According to r2SCAN+rVV10, PbY2I2 [P-3m1] has a volume of 35.6 Å³ per atom.
According to DFT-r2SCAN, La3Mg3Au2In [P-62m, no. 189] has a volume of 26.1 Å³ per atom.
According to r2SCAN+rVV10, CrAsS4 [C2/m, no. 12] has a volume of 19.3 Å³ per atom.
At the r2SCAN+rVV10 level, BeIn2Br4 [P21/m] shows a volume of 29.6 Å³ per atom.
At the r2SCAN+rVV10 level, SrY4Se5 [C2/m, no. 12] shows a volume of 24.7 Å³ per atom.
According to DFT-r2SCAN, ScRh3As2 [C2/m, no. 12] has a volume of 16.0 Å³ per atom.
According to DFT-r2SCAN, YAu2Al4Si [P4/nmm, no. 129] has a volume of 18.4 Å³ per atom.
According to DFT-r2SCAN, Ca2AgAu4Ge3 [P-4m2, no. 115] has a volume of 20.8 Å³ per atom.
According to r2SCAN+rVV10, C6H12CoN8O8 [P-1] has a volume of 9.9 Å³ per atom. Experimentally, it has a volume of 10.49 Å³/atom (123 K, diffraction).
At the r2SCAN+rVV10 level, NaLi2PuBi2 [P-3m1, no. 164] shows a volume of 24.7 Å³ per atom.
At the r2SCAN+rVV10 level, TlBiHgCl6 [P-31c] shows a volume of 31.3 Å³ per atom.
At the DFT-r2SCAN level, Sr3In2Sn3 [Cmcm, no. 63] shows a volume of 31.8 Å³ per atom.
At the DFT-r2SCAN level, NiCu5Zn4 [P4/mmm] shows a volume of 12.1 Å³ per atom.
At the DFT-r2SCAN level, TaWMo2 [Fm-3m, no. 225] shows a volume of 16.2 Å³ per atom.
At the r2SCAN+U level, CaMn2PuO6 [R3, no. 146] shows a volume of 11.3 Å³ per atom.
According to r2SCAN+U, K2CrF5 [C2/c, no. 15] has a volume of 15.3 Å³ per atom.
At the DFT-r2SCAN level, KHgPdF6 [C2] shows a volume of 17.8 Å³ per atom.
At the DFT-r2SCAN level, Ta5Rh [P4/mmm, no. 123] shows a volume of 17.2 Å³ per atom.
According to DFT-r2SCAN, ScCuAu4Al2 [R-3m] has a volume of 16.7 Å³ per atom.
At the r2SCAN+rVV10 level, BaLaBr5 [C2/c, no. 15] shows a volume of 31.7 Å³ per atom.
At the DFT-r2SCAN level, Ti4Nb2In [C2/m, no. 12] shows a volume of 18.2 Å³ per atom.
According to DFT-r2SCAN, Sc2MgSn3 [C2/c, no. 15] has a volume of 22.9 Å³ per atom.
At the DFT-r2SCAN level, Zr4ZnInC2 [P-6m2] shows a volume of 17.8 Å³ per atom.
At the r2SCAN+rVV10 level, La2GaSe [Cmcm, no. 63] shows a volume of 28.3 Å³ per atom.